Calculated properties

Calculations on Zr3GeO8 (Pmmm) with SevenNet-0 (machine-learned potential) yield a G$_{VRH}$ of 79.57 GPa, an E$_{VRH}$ of 209.8 GPa, a VRH Poisson's ratio of 0.319, a longitudinal acoustic velocity (polycrystalline average) of 7.546 km/s, a transverse elastic wave velocity in the polycrystal of 3.894 km/s and an elastic-constant Debye temperature T$_{D}$ of 559.2 K.
With GGA-PBEsol, we obtain for NaTlO (P6$_{3}$mc, No. 186) (-0.5% biaxial strain in the (0001) plane) a directionally averaged hole effective mass (harmonic mean) of 1.505 m_0, an E$_{strain}$ of 0.406 meV/atom and a mean in-plane normal stress in the tension-positive convention of -0.465 GPa.
Calculations on Ag$_{5}$FBr$_{4}$ (I4/mmm, No. 139) with GGA-PBEsol yield an average volume per atom of 22.6 Å^3/atom.
With rev-vdW-DF2, we obtain for SiC (P$\bar{6}$m2, No. 187) (started as P-6m2) a heat of formation of 0.24 eV atom⁻¹. In experiments on SiC (phase not stated), the formation enthalpy is -65.3 kJ/mol (298 K).
Calculations on PbSiC$_{2}$ (R3m, No. 160) with PBE0@PBE yield a calculated energy band gap of 2.01 eV.
With r²SCAN, we obtain for PbSnTi$_{2}$O$_{6}$ (P4/mmm, No. 123) a calculated density of 7.081 g cm⁻³, a mean nearest-neighbour distance of 2.127 Å, a unit-cell parameter a of 5.558 Å, a c-axis lattice parameter of 3.929 Å and an average distance from the Sn site to its 12 nearest neighbors of 2.775 Å.
With GGA-PBE, we obtain for Ti3Mo3C4Si2 (P3m1) a DOS within ~0.4 eV of E$_{F}$ of 0.494 states/eV per atom.
Calculations on EuGa2Te4 (Cccm) with PBE+U yield an average volume per atom of 33.9 Å^3/atom.
Calculations on Ti2CS2 (I4/mmm) with GGA-PBE (remark: doubtful) yield a DOS within ~0.2 eV of E$_{F}$ of 0.249 states/eV per atom.
With GGA-PBEsol, we obtain for wurtzite BeS (P63mc) (at 20 GPa) a calculated minimum direct energy gap of 5.026 eV.
Calculations on YLi$_{2}$B$_{2}$C (I4/mmm, No. 139) with PET-OMat-S (machine-learned potential) yield a G$_{VRH}$ of 38.08 GPa, an E$_{VRH}$ of 98.65 GPa, an elastic stiffness coefficient c$_{11}$ of 138.9 GPa, an elastic stiffness coefficient c$_{12}$ of 113.6 GPa, an elastic stiffness coefficient c$_{13}$ of 12.05 GPa and an elastic stiffness coefficient c$_{33}$ of 177.0 GPa.
Calculations on SiSn (F-43m) with LDA yield an average volume per atom of 25.9 Å^3/atom.
With PET-OMat-S (machine-learned potential), we obtain for NbNiSi$_{4}$ (R$\bar{3}$m, No. 166) a heat of formation of -0.28 eV atom⁻¹.
With r²SCAN, we obtain for LiMnO$_{2}$ (P$\bar{1}$, No. 2) (-1.5% biaxial strain in the (001) plane) a maximum spin magnetic moment on a single atom of 3.573 Bohr magnetons. In the lab, unstrained LiMnO2 (Pmmn) shows an ordered moment of 3.69 μB (for Mn, 11 K, neutron powder diffraction).
Calculations on FeCoO$_{3}$ (R$\bar{3}$, No. 148) with GGA-PBE yield a calculated density of 5.743 g cm⁻³, a mean nearest-neighbour distance of 1.918 Å, a unit-cell parameter a of 4.902 Å, a c-axis lattice parameter of 13.57 Å and an average distance from the Co site to its 6 nearest neighbors of 1.919 Å.
Calculations on InAlAsSb (R3m, No. 160) with GGA-PBE yield a unit-cell parameter a of 4.395 Å, a c-axis lattice parameter of 21.41 Å, a calculated density of 4.708 g cm⁻³, a mean nearest-neighbour distance of 2.585 Å, a minimum first-shell coordination distance d$_{min}$ of Al of 2.479 Å and a longest Al bond length in the first coordination shell of 2.692 Å.